First-principles data

As measured, CdCO3 (R-3c) has a volume of 11.39 Å³/atom (diffraction). We ran SevenNet-0 (machine-learned potential) on calcite-type CdCO₃ and found that its cell volume per atom is 12 A^3/atom.
When Ag2Zn (I4/mmm) is calculated with PET-OMAD-S (machine-learned potential), the cell volume per atom is 16 A^3/atom.
We ran DFT-PBEsol on Mn2Ni4ZnGe (C2/m) and found that its magnetic moment per atom is 1.0 μB per atom.
We ran MACE-MPA-0 (machine-learned potential) on PbWO₅ (No. 38) (remark: without LO-TO splitting) and found that its top zone-centre optical mode is 841 cm^-1.
We ran DFT-PBE on PdCoSn₂Sb₄ (No. 12) and found that its largest on-site spin moment is 0.000 μ_B.
We ran DFT-PBEsol on CuMnO₂ (No. 12) (remark: not the ground state) and found that its shortest O–X distance (X in the first shell) is 1.821 Å and its longest center-to-vertex distance in the O coordination polyhedron is 1.931 Å.
In the lab, RbBr (Fm-3m) shows a highest zone-centre phonon of 88 cm⁻¹ (film, far-infrared transmission). When B1 RbBr is calculated with DFT-PBE (remark: without LO-TO splitting), the top zone-centre optical mode is 76 cm^-1.
We ran DFT-PBEsol on CdHgSTe (No. 123) and found that its frequency of the lowest Γ-point optical mode (negative values denote imaginary frequencies) is -41.73 cm^-1.
In experiments on HfGeO4 (I41/a) at ambient pressure, the volume is 10.34 Å³/atom (diffraction). We ran DFT-PBE on HfGeO₄ (No. 115) (at a pressure of 4 GPa) and found that its cell volume per atom is 11 A^3/atom.
We ran DFT-PBEsol on FePdB₂ (No. 26) and found that its cell volume per atom is 9 A^3/atom.
When CsGaTe2 (C2/c) (-1% biaxial strain in the (010) plane) is calculated with DFT-PBEsol, the longest center-to-vertex distance in the Ga coordination polyhedron is 2.648 Å and the strain perpendicular to the (010) plane is 1.016 %.
When Ba₂SnPbO₆ (No. 123) is calculated with DFT-PBEsol, the cell volume per atom is 15 A^3/atom.
When NiAl₅ (No. 167) is calculated with MACE-MPA-0 (machine-learned potential) (remark: without LO-TO splitting), the top zone-centre optical mode is 341 cm^-1.
We ran hybrid DFT (HSE06) on LaGa3B4O12 (R32) and found that its calculated smallest direct gap is 6.299 eV.
When Ga5NP4 (R3m) is calculated with MACE-MPA-0 (machine-learned potential), the cell volume per atom is 19 A^3/atom.
In experiments on PbO (P4/nmm), the volume is 19.84 Å³/atom (diffraction). We ran DFT (LDA) on α-PbO and found that its cell volume per atom is 19 A^3/atom.